Q: What does GGA-PBE give for cubic indium monotelluride (InTe) (No. 225)?
A: The lattice parameter along the a axis is 6.287 Å, the ρ is 6.480 g/cm3, the mean nearest-neighbour distance is 3.143 Å, the d_min(Te–first shell) is 3.143 Å and the longest Te bond length in the first coordination shell is 3.143 Å.
Measurements on it find a = 6.16 Å (NaCl type, made at high pressure and temperature). Measurements on InTe (I4/mcm) find a density of 6.29 g/cm³ (298 K).

Task: estimate the GGA-PBEsol result for orthorhombic SnCu6Si (No. 25).
Answer: lattice parameter along the a axis 4.137 Å, b lattice parameter 5.472 Å, c lattice constant 4.506 Å, ρ 8.597 g/cm3, mean nearest-neighbour distance 2.531 Å and d_min(Cu–first shell) 2.489 Å

Q: What does GGA-PBEsol give for vacancy-ordered double perovskite rubidium hexabromostannate (4 GPa)?
A: The lattice parameter along the a axis is 10.04 Å, the ρ is 5.040 g/cm3, the mean nearest-neighbour distance is 2.792 Å, the d_min(Sn–first shell) is 2.575 Å, the longest Sn bond length in the first coordination shell is 2.575 Å and the volumetric change is -15.47 %.
As measured, Rb2SnBr6 (Fm-3m) at ambient pressure has a = 10.577 Å (single crystal, 101 K, single-crystal X-ray diffraction).

Task: estimate the r2SCAN meta-GGA result for monoclinic Mo3W5 (No. 3) (8 GPa).
Answer: lattice parameter along the a axis 2.716 Å, b lattice parameter 8.894 Å, c lattice constant 5.205 Å, ρ 16.18 g/cm3, mean nearest-neighbour distance 2.715 Å and d_min(Mo–first shell) 2.714 Å

Q: What does GGA-PBEsol give for trigonal Ga2InP2As (No. 156)?
A: The lattice parameter along the a axis is 4.000 Å, the c lattice constant is 9.825 Å, the ρ is 4.771 g/cm3 and the mean nearest-neighbour distance is 2.393 Å.

Q: What does GGA-PBE give for tetragonal Ti2NbHfO8 (No. 115)?
A: The lattice parameter along the a axis is 3.493 Å, the c lattice constant is 10.44 Å, the ρ is 6.454 g/cm3 and the mean nearest-neighbour distance is 1.972 Å.

Task: estimate the GGA-PBE result for rhombohedral NiFeSi2O6 (No. 148) (biaxial ε∥ = +2%, (0001) plane).
Answer: lattice parameter along the a axis 5.146 Å, c lattice constant 14.53 Å, ρ 3.987 g/cm3, mean nearest-neighbour distance 1.714 Å, d_min(Ni–first shell) 2.148 Å and longest Ni bond length in the first coordination shell 2.148 Å

Q: What does r²SCAN+D3(BJ) give for tetragonal copper gallium oxide (CuGaO2) (No. 107) (12 GPa)?
A: The lattice parameter along the a axis is 3.856 Å, the c lattice constant is 5.822 Å, the ρ is 6.341 g/cm3, the mean nearest-neighbour distance is 1.942 Å, the d_min(Cu–first shell) is 1.933 Å and the longest Cu bond length in the first coordination shell is 1.933 Å.
When CuGaO2 (R-3m) at ambient pressure is measured, the density is 6.034 g/cm³ (X-ray).